Calculations on Pd4S (P-421c) (-1% [110] uniaxial strain) with r²SCAN+D3(BJ) yield a DOS within ~0.2 eV of E_F of 0.484 states/eV per atom, an E_strain of 0.621 meV atom⁻¹ and an applied uniaxial stress (σ > 0 for tension) of -1.354 GPa. With GGA-PBEsol, we obtain for AuBTi (Cmcm) a DOS within ~0.2 eV of E_F of 0.358 states/eV per atom, an isotropic shear modulus μ (Hill approximation) of 121.4 GPa, an E_VRH of 304.8 GPa, a Poisson's ratio (Voigt–Reuss–Hill average) of 0.255, a longitudinal acoustic velocity (polycrystalline average) of 5.676 km s⁻¹ and a transverse sound velocity v_t of the polycrystalline aggregate of 3.254 km s⁻¹. Calculations on Al2Ir2NiPt (P4mm) (keeping the Co2PtNiAl2 lattice) with GGA-PBEsol yield a DOS within ~0.2 eV of E_F of 0.646 states/eV per atom. With rVV10, we obtain for CIn2Sc2 (R-3m) a DOS within ~0.2 eV of E_F of 0.575 states/eV per atom. Calculations on AsCu2PSi2Ti2 (P4mm) with LAK yield a DOS within ~0.2 eV of E_F of 0.252 states/eV per atom. Calculations on HfSe6Sn2 (C2/m) with vdW-DF2 yield a DOS within ~0.2 eV of E_F of 0.253 states/eV per atom. With GGA-PBEsol, we obtain for Rh2RuTi (P4/mmm) a DOS within ~0.2 eV of E_F of 1.061 states/eV per atom, an average band velocity magnitude at E_F of 3.978 10⁵ m/s, an isotropic shear modulus μ (Hill approximation) of 133.6 GPa, an E_VRH of 343.1 GPa, a C11 of 366.0 GPa and a C12 of 229.5 GPa. Calculations on F6NaRh (R-3) ((0001)-plane biaxial strain: -2.4%, cell clamped out of plane) with GGA-PBEsol yield a DOS within ~0.2 eV of E_F of 0.894 states/eV per atom, a spin polarization P close to the Fermi level of -100 %, a maximum local spin moment of 1.031 μ_B, an E_strain of 0.428 meV atom⁻¹ and a mean in-plane stress (negative in compression) of -0.300 GPa. With LAK, we obtain for InMgPd2 (Fm-3m) a DOS within ~0.2 eV of E_F of 0.372 states/eV per atom and an average band velocity magnitude at E_F of 9.956 10⁵ m/s. Calculations on Ba4PtP (P2/m) (+0.5% biaxial strain in the (010) plane) with rMGGAC yield a DOS within ~0.2 eV of E_F of 0.605 states/eV per atom. With SOGGA11, we obtain for AsGa2N4Sb3 (R3m) (keeping the In3Ga2N4As lattice) (remark: doubtful) a DOS within ~0.2 eV of E_F of 0.298 states/eV per atom. Calculations on AgMgO6Se2 (C2/m) (-1.2% [100] uniaxial strain) with HSE12 yield a DOS within ~0.2 eV of E_F of 0.144 states/eV per atom, an E_strain of 0.213 meV atom⁻¹ and an applied uniaxial stress (σ > 0 for tension) of -0.366 GPa. Calculations on Mo4SiCN2 (Pmm2) with rMS-RPBEl yield a DOS within ~0.2 eV of E_F of 0.412 states/eV per atom. Calculations on Ag3BiS4 (I-42m) with r²SCAN+SOC yield a DOS within ~0.2 eV of E_F of 0.403 states/eV per atom. With r2SCAN meta-GGA, we obtain for SrCaAuAl (Amm2) (on the lattice of SrCaAuZn) a DOS within ~0.2 eV of E_F of 0.792 states/eV per atom, an average band velocity magnitude at E_F of 4.292 10⁵ m/s, an orientationally averaged unscreened plasma frequency of 4.296 eV and a bulk resistivity × MFP, directional mean of 14.31 10⁻¹⁶ Ω m². With DFT-LDA, we obtain for CSScY (P-6m2) a DOS within ~0.2 eV of E_F of 0.076 states/eV per atom. Calculations on Sr2CuO4 (I4/mmm) (at 8 GPa) with optB86b-vdW yield a DOS within ~0.2 eV of E_F of 0.532 states/eV per atom. Calculations on AlRh3 (I4/mmm) with SCAN yield a DOS within ~0.2 eV of E_F of 0.685 states/eV per atom and an average band velocity magnitude at E_F of 2.534 10⁵ m/s. With HSE06 hybrid DFT, we obtain for HfNNb2 (P4/nmm) a DOS within ~0.2 eV of E_F of 0.618 states/eV per atom. Measurements on Ni0.5Pt0.5 (alloy, Fm-3m) find an ordered moment of 0.28 μB (for Ni, magnetic diffuse neutron scattering). With LDA+SOC, we obtain for PtNi (R-3m) a DOS within ~0.2 eV of E_F of 1.645 states/eV per atom, a maximum local spin moment of 0.686 μ_B and a magnitude of the largest atomic orbital magnetic moment of 0.065 μ_B. With HSE06 hybrid DFT, we obtain for CuNiRuTa (Pmmm) a DOS within ~0.2 eV of E_F of 0.139 states/eV per atom, an isotropic shear modulus μ (Hill approximation) of 107.5 GPa, an E_VRH of 280.2 GPa, a Poisson's ratio (Voigt–Reuss–Hill average) of 0.303, a longitudinal acoustic velocity (polycrystalline average) of 5.461 km s⁻¹ and a transverse sound velocity v_t of the polycrystalline aggregate of 2.904 km s⁻¹. With DFT-LDA, we obtain for Hf2InZn (P4/mmm) a DOS within ~0.2 eV of E_F of 0.820 states/eV per atom and an average band velocity magnitude at E_F of 3.297 10⁵ m/s. Calculations on AlInScTi (I4/mmm) with GGA-PBEsol yield a DOS within ~0.2 eV of E_F of 0.804 states/eV per atom, a spin polarization P close to the Fermi level of -6.70 %, an isotropic shear modulus μ (Hill approximation) of 57.20 GPa, an E_VRH of 141.8 GPa, a C11 of 147.1 GPa and a C12 of 56.91 GPa. With DFT-LDA, we obtain for In3SbSe2 (Immm) (at 0.5 GPa) a DOS within ~0.2 eV of E_F of 0.286 states/eV per atom. Calculations on Mo7Ti (Im-3m) with GGA-PBEsol yield a DOS within ~0.2 eV of E_F of 0.503 states/eV per atom. With DFT-LDA, we obtain for MoNi2Ru (I-4m2) a DOS within ~0.2 eV of E_F of 1.029 states/eV per atom and an average band velocity magnitude at E_F of 2.637 10⁵ m/s. Calculations on GaMg3N (Pm-3m) with DFT-LDA yield a DOS within ~0.2 eV of E_F of 0.302 states/eV per atom, an isotropic shear modulus μ (Hill approximation) of 57.92 GPa, an E_VRH of 139.8 GPa, a C11 of 143.5 GPa, a C12 of 47.56 GPa and a C44 of 65.71 GPa. Experimentally, Co (P63/mmc) has an ordered moment of 1.71 μB (powder, for Co). With HSE06 hybrid DFT, we obtain for hcp Co (P63/mmc) (remark: doubtful: it relaxed to a cell whose proportions differ from the given one's by over 8%) a DOS within ~0.2 eV of E_F of 0.679 states/eV per atom, a spin polarization P close to the Fermi level of -67.98 % and a maximum local spin moment of 2.234 μ_B. Calculations on AuCu2Mg (P4/mmm) (keeping the AuAgCu2 lattice) with r2SCAN meta-GGA yield a DOS within ~0.2 eV of E_F of 0.306 states/eV per atom, an average band velocity magnitude at E_F of 9.922 10⁵ m/s, an orientationally averaged unscreened plasma frequency of 8.365 eV, a Drude ħω_p (ab-plane component) of 8.461 eV, a Drude ħω_p (c-axis component) of 8.169 eV and a bulk resistivity × MFP, directional mean of 7.976 10⁻¹⁶ Ω m². Calculations on SSe3Sn3Te2 (P3m1) (keeping the Pt3SSe3Te2 lattice) with BEEF-vdW yield a DOS within ~0.2 eV of E_F of 0.306 states/eV per atom. Calculations on HfSi6TiV (Cm) with r2SCAN meta-GGA yield a DOS within ~0.2 eV of E_F of 0.439 states/eV per atom. With GGA-PBEsol, we obtain for CuIn3Mg3Ni2 (P-62m) a DOS within ~0.2 eV of E_F of 0.330 states/eV per atom, an isotropic shear modulus μ (Hill approximation) of 35.01 GPa, an E_VRH of 91.96 GPa, a C11 of 136.4 GPa, a C12 of 57.04 GPa and a C13 of 68.82 GPa.